AuSe3 [P4/mmm]; PBE+D4; bulk modulus K: 68 GPa
Al2NP [R3m]; PET-MAD-S 1.6 (machine-learned potential); bulk modulus K: 122 GPa
cubic scandium nitride; LDA; bulk modulus K: 219 GPa [observed: bulk modulus 221 GPa (powder, synchrotron XRD in a diamond anvil cell to 53.9 GPa)]
Zr2HfNb2N5 [R3m]; PET-OMAD-S (machine-learned potential); bulk modulus K: 258 GPa
YBr [P-3m1]; vdW-DF-cx (remark: doubtful: the cell is unstable against strain in DFT); bulk modulus K: 28 GPa
CsCl-type CuTi; PBE (remark: doubtful); bulk modulus K: 128 GPa
AlInO3 [Pm-3m]; r²SCAN; bulk modulus K: 209 GPa
Y2AgGe2 [P4/mbm]; PET-OMat-S (machine-learned potential); bulk modulus K: 79 GPa
cadmium gallate [R3m]; GFN1-xTB (tight binding) (remark: doubtful: the cell is unstable against strain in DFT); bulk modulus K: 52 GPa
MgZnSc4O8 [F-43m]; rigid-ion Morse (force field); bulk modulus K: 163 GPa
MgCO3 [R-3c], on the lattice of MgSiO3; PBEsol; bulk modulus K: 162 GPa [observed: unstrained MgCO3 (magnesite, R-3c): bulk modulus 114 GPa (single crystal, 298 K, adiabatic)]
Bi3Ba4KO [I4/mcm], cell parameters taken from KBa4Sb3O; r2SCAN+D3(BJ)-ATM; bulk modulus K: 33 GPa
ordered Hf0.5Zr0.5B [P4/mmm]; PBE; bulk modulus K: 167 GPa
ordered Ge0.3Si0.7 [Cm]; GFN1-xTB (tight binding); bulk modulus K: 81 GPa
zinc-blende CdTe [F-43m], on the lattice of HgTe; PBE; bulk modulus K: 32 GPa [observed: unstrained CdTe (F-43m): bulk modulus 42.4 GPa]
Ag5La [P6/mmm]; MACE-MPA-0 (machine-learned potential); bulk modulus K: 66 GPa
VInPb2O6 [P4/mmm]; PET-MAD-S 1.6 (machine-learned potential); bulk modulus K: 158 GPa
Mg4AsBr5 [P-62m]; SevenNet-l3i5 (machine-learned potential); bulk modulus K: 31 GPa
Si5CGe4 [Imm2]; PBEsol; bulk modulus K: 93 GPa
orthorhombic cadmium stannate; PBE; bulk modulus K: 132 GPa
Ti2Ta2CN3 [Pmm2]; PET-MAD-S 1.6 (machine-learned potential); bulk modulus K: 273 GPa
rocksalt gallium nitride; LAK; bulk modulus K: 184 GPa [observed: bulk modulus 208 GPa (NaCl type, bulk material, high-pressure phase, high-pressure X-ray diffraction)]
CuNa3I4 [P-43m]; PBE; bulk modulus K: 14 GPa
Cu7InO4 [C2/m]; PBEsol; bulk modulus K: 90 GPa